Computed values

WC gives B8 beryllium telluride (at 20 GPa) a density of states within about 0.2 eV of the Fermi level of 0.160 states/eV per atom and a mean Fermi velocity of 6.873 10⁵ m/s.
PBEsol predicts that hexagonal VPd3 [P63/mmc, no. 194] has a density of states within about 0.2 eV of the Fermi level of 0.897 states/eV per atom and a largest spin moment on one atom of 1.073 μB.
r2SCAN predicts that cubic MgCo6GaC2 [Fm-3m, no. 225] (ferromagnetic (111) planes stacked antiferromagnetically) has a density of states within about 0.2 eV of the Fermi level of 0.427 states/eV per atom, a spin polarisation near the Fermi level of -0.26 %, a largest spin moment on one atom of 0.879 μB and an energy relative to the ferromagnetic start of 24.11 meV per Co atom.
r2SCAN gives tetragonal MnCd2 [P4/mmm, no. 123] (keeping the MnAl2 lattice) a density of states within about 0.2 eV of the Fermi level of 0.565 states/eV per atom, a spin polarisation near the Fermi level of -40.19 % and a largest spin moment on one atom of 3.246 μB.
r2SCAN predicts that MoNbCSi [R3m] (at 3 GPa) has a density of states within about 0.2 eV of the Fermi level of 0.816 states/eV per atom and a mean Fermi velocity of 3.702 10⁵ m/s.
r2SCAN gives tetragonal triuranium silicide (under biaxial strain of +0.8% in the (100) plane) a density of states within about 0.2 eV of the Fermi level of 1.877 states/eV per atom, an energy relative to the unstrained cell of 2.320 meV/atom and a mean in-plane stress, positive in tension of 2.377 GPa.
r2SCAN predicts that tetragonal Fe4CoBi4 [I4/m, no. 87] has a density of states within about 0.2 eV of the Fermi level of 0.482 states/eV per atom, a spin polarisation near the Fermi level of -2.66 % and a largest spin moment on one atom of 2.867 μB.
TM predicts that monoclinic NbSn2Se2S4 [C2/m, no. 12] has a density of states within about 0.2 eV of the Fermi level of 0.259 states/eV per atom.
r2SCAN predicts that HfMoWN3 [Imm2] (at 5 GPa) has a density of states within about 0.2 eV of the Fermi level of 0.482 states/eV per atom.
r²SCAN+SOC predicts that tetragonal Pd2NiIn [P4/mmm, no. 123] (keeping the Pd2AuIn lattice) has a density of states within about 0.2 eV of the Fermi level of 0.770 states/eV per atom, a largest spin moment on one atom of 0.714 μB and a largest orbital moment on one atom, in size of 0.069 μB.
OFR2 gives tetragonal manganese(II) nitride [I4/mmm, no. 139] a density of states within about 0.2 eV of the Fermi level of 0.649 states/eV per atom, a spin polarisation near the Fermi level of -43.90 % and a largest spin moment on one atom of 2.850 μB. As measured, Mn3N2 (I4/mmm) has an ordered moment of 3.4 μB (for Mn, 11 K, neutron powder diffraction).
PBEsol gives orthorhombic AgAu5Cu [Imm2, no. 44] a density of states within about 0.2 eV of the Fermi level of 0.272 states/eV per atom.